Calculated properties

Calculations on cubic VHf3N4 (Pm-3m) with PET-OMat-S (machine-learned potential) (remark: not the ground state) yield an enthalpy of formation of -1.60 eV/atom. With DFT-PBE, we obtain for trigonal ordered InP0.5Sb0.5 (P3m1) an enthalpy of formation of -0.11 eV/atom. Measurements on CuY (Pm-3m) find a formation enthalpy of -39 kJ/mol. With DFT-PBE, we obtain for B2 CuY an enthalpy of formation of -0.26 eV/atom. With DFT-r2SCAN, we obtain for NbTaW2 (Cmm2) an enthalpy of formation of -0.04 eV/atom. With DFT-PBEsol, we obtain for tetragonal ordered Ba0.375Sr0.625 (I4/mmm) an enthalpy of formation of 0.01 eV/atom. Calculations on NaSnAs (P63mc) with DFT-PBEsol yield an enthalpy of formation of -0.31 eV/atom. With TPSS, we obtain for BeTaSi (P63/mmc) (remark: doubtful: it includes the strain energy of another functional's geometry) an enthalpy of formation of -0.30 eV/atom. With DFT-r2SCAN, we obtain for Ta2CoNi (Pmmm) an enthalpy of formation of -0.06 eV/atom. Experimentally, TaYO4 (P2/c) has a formation enthalpy of -2067 kJ/mol (M' monoclinic, powder, 298 K, oxide melt solution calorimetry with literature oxide enthalpies). With DFT (LDA), we obtain for M'-type TaYO4 an enthalpy of formation of -3.67 eV/atom. Calculations on tetragonal Ti2RuHfN4 (P4mm) with r²SCAN+SOC (remark: doubtful: it includes the strain energy of another functional's geometry) yield an enthalpy of formation of -1.31 eV/atom. With DFT-r2SCAN, we obtain for cubic CaP6 (Pm-3m) an enthalpy of formation of 0.66 eV/atom. Calculations on cubic CuLi2Ge (F-43m) with DFT (LDA) yield an enthalpy of formation of -0.38 eV/atom. Calculations on trigonal SnGaPbH (P3m1) with MACE-MPA-0 (machine-learned potential) yield an enthalpy of formation of 0.14 eV/atom. As measured, InN (P63mc) has a formation enthalpy of -17 kJ/mol, or -0.09 eV/atom. Calculations on rock-salt InN (Fm-3m) with MACE-MPA-0 (machine-learned potential) yield an enthalpy of formation of 0.25 eV/atom. Calculations on tetragonal CuMo (P4/nmm) with DFT-PBEsol yield an enthalpy of formation of 0.25 eV/atom. With DFT-PBEsol, we obtain for tetragonal GaB2P3 (I-4m2) an enthalpy of formation of -0.24 eV/atom. With DFT-PBE, we obtain for trigonal Al3N2P (P3m1) an enthalpy of formation of -0.84 eV/atom. With DFT (LDA), we obtain for tetragonal GaHf2 (I4/mcm) an enthalpy of formation of -0.43 eV/atom. With DFT-PBEsol, we obtain for LiHgP (F-43m) an enthalpy of formation of -0.33 eV/atom. With DFT-PBEsol, we obtain for orthorhombic Cu2TaTi (Pmmm) an enthalpy of formation of 0.02 eV/atom. With WC, we obtain for InP3 (R-3m) an enthalpy of formation of -0.11 eV/atom. Calculations on tetragonal In3P2As (I-4m2) with DFT-PBE (remark: doubtful: it includes the strain energy of another functional's geometry) yield an enthalpy of formation of -0.24 eV/atom. Calculations on tetragonal TaTiC2 (P4/mmm) with DFT (LDA) yield an enthalpy of formation of -0.90 eV/atom. With DFT-PBEsol, we obtain for MgZnTe2 (P3m1) an enthalpy of formation of -0.59 eV/atom.